At the HSEsol level, NbAu4 (space group I4/m) shows a lowest zone-center optical phonon frequency (negative if imaginary) of 87.28 cm-1.
According to EV93, ordered Mg₀.₈₇₅Hg₀.₁₂₅O (space group Cmmm, No. 65) has an orientationally averaged effective hole mass (harmonic average) of 1.422 m_e.
At the r2SCAN level, Au3In (space group Pmmn) (-3% uniaxial strain along [001]) (remark: doubtful: two programs disagree under PBEsol) shows a maximum distance from Au to its first-shell neighbors of 3.083 Å.
According to PBEsol, A7 Sb (+1% (112̄0) biaxial strain) (remark: without LO-TO splitting) has a highest Γ-point phonon frequency of 141 cm-1. As measured, unstrained Sb (R-3m) has a highest zone-centre phonon of 150.8 cm⁻¹ (single crystal, 290 K, femtosecond pump-probe reflectivity).
According to PBEsol, MgHfF₆ (space group Fm3̄m, No. 225) has a theoretical bandgap of 7.58 eV.
According to MS2, MgIn₂S₄ (space group P4̄2m, No. 111) has a formation energy per atom of -0.92 eV atom⁻¹.
At the PBEsol level, HfZr₂C₃ (space group P3m1, No. 156) shows an average volume per atom of 15.9 Å³ per atom.
At the HSE06 level, Ti₂CoSi (space group F4̄3m, No. 216) (constrained to the Ti₂CoGa lattice) (remark: doubtful) shows a largest local magnetic moment (spin contribution) of 1.751 μB.
At the BLYP level, Sc₂HfO (space group Cmmm, No. 65) shows a density of states within about 0.2 eV of the Fermi energy of 0.895 states/eV per atom and a mean carrier speed at the Fermi energy of 2.913 10⁵ m/s.
At the r2SCAN level, Al2PAs (space group P3m1) (+1.2% biaxial strain in the (0001) plane) (remark: without LO-TO splitting) shows a highest Γ-point phonon frequency of 414 cm-1.
According to EAM (force field), CuAl (space group Pm-3m) (+2.4% biaxial strain in the (001) plane) has an energy difference ΔE with respect to the unstrained lattice of 21.65 meV atom⁻¹ and an average in-plane stress (tensile positive) of 11.78 GPa.
According to PBEsol, BaTiMnP₂O (space group Pmmm, No. 47) (constrained to the BaTiMnAs₂O lattice) has a net magnetization of 0.48 μB/atom.
At the GFN1-xTB (tight binding) level, α-Si₃N₄ (+2.25% [0001]/[112̄0] shear strain) shows a theoretical bandgap of 4.76 eV. Experiment gives unstrained Si3N4 (P31c) an optical gap of 5.6 eV (powder, diffuse reflectance edge).
At the HSEsol level, ZrVNiSi3 (space group Amm2) shows a density of states within about 0.2 eV of the Fermi energy of 0.332 states/eV per atom.
At the LDA level, MnIrCo₄ (space group F4̄3m, No. 216) shows a density of states within about 0.2 eV of the Fermi energy of 1.069 states/eV per atom, a spin polarization near EF of -43.36 % and a largest local magnetic moment (spin contribution) of 3.165 μB.
According to r2SCAN, AgSbO₂ (space group Pnma, No. 62) has a conduction-band effective mass of 0.67 m_e.
According to MACE-MPA-0 (machine-learned potential), LaTa₂Ge₂ (space group I4/mmm, No. 139) has a lowest zone-center optical phonon frequency (negative if imaginary) of 108.9 cm-1.
At the PET-OMAD-S (machine-learned potential) level, cubic perovskite BaNbO₃ (space group Pm3̄m, No. 221) (at 5 GPa) (remark: without LO-TO splitting) shows a highest Γ-point phonon frequency of 563 cm-1.
At the MS-PBEl level, TaWSi2As2 (space group P4mm) shows a theoretical bandgap of 0.00 eV.
At the optB88-vdW level, LuAuGe (space group P6₃mc, No. 186) (uniaxial strain ∥ [11̄00]: +2%) shows a theoretical bandgap of 0.00 eV.
According to PBEsol, orthorhombic CdP₂ (+2.4% (001) biaxial strain) (remark: without LO-TO splitting) has a highest Γ-point phonon frequency of 450 cm-1. Measurements on unstrained CdP2 (P43212) find a highest zone-centre phonon of 465.7 cm⁻¹ (single crystal, infrared reflectance).
According to PBEsol, LuScAl₂O₆ (space group R3, No. 146) (remark: doubtful) has an orientationally averaged effective hole mass (harmonic average) of 0.986 m_e.
According to PET-OMAD-S (machine-learned potential), Pd₃Cu (space group Pmm2, No. 25) (remark: without LO-TO splitting) has a highest Γ-point phonon frequency of 237 cm-1.
At the LDA (VWN) level, Rh₃Sn (space group Pm3̄m, No. 221) (constrained to the Ni₃Sn lattice) shows a density of states within about 0.2 eV of the Fermi energy of 0.812 states/eV per atom and a mean carrier speed at the Fermi energy of 3.972 10⁵ m/s.
According to rev-vdW-DF2, Ni2In-type Zr₂Al has a formation energy per atom of -0.38 eV atom⁻¹.
At the HSE06 level, MnIr8 (space group I4/mmm) shows a formation energy per atom of -0.08 eV atom⁻¹.
According to PBEsol, SrCaNb2B8 (space group Immm) has a lowest zone-center optical phonon frequency (negative if imaginary) of 154.8 cm-1.
According to vdW-DF-cx, 2H-MoTe₂ (+1.2% [112̄0]/[0001] shear strain) (remark: without LO-TO splitting) has a highest Γ-point phonon frequency of 292 cm-1. In the lab, unstrained MoTe2 (P63/mmc) shows a highest zone-centre phonon of 290 cm⁻¹ (micro-Raman).
At the r²SCAN+D3(BJ) level, BiSBr (space group P2₁/m, No. 11) (remark: without LO-TO splitting) shows a highest Γ-point phonon frequency of 266 cm-1. Measurements on BiSBr (Pnma) find a highest zone-centre phonon of 287 cm⁻¹ (at room temperature, by Raman spectroscopy, on crystals).
According to r2SCAN, SrHOI (space group P63mc) (remark: without LO-TO splitting) has a highest Γ-point phonon frequency of 3718 cm-1.
At the optPBE-vdW level, Ti₃N (space group Cmmm, No. 65) (remark: without LO-TO splitting) shows a highest Γ-point phonon frequency of 665 cm-1.
At the PBEsol level, ordered InSn₀.₅Ge₀.₅Te₂ (space group P2/m, No. 10) shows an average volume per atom of 28.8 Å³ per atom.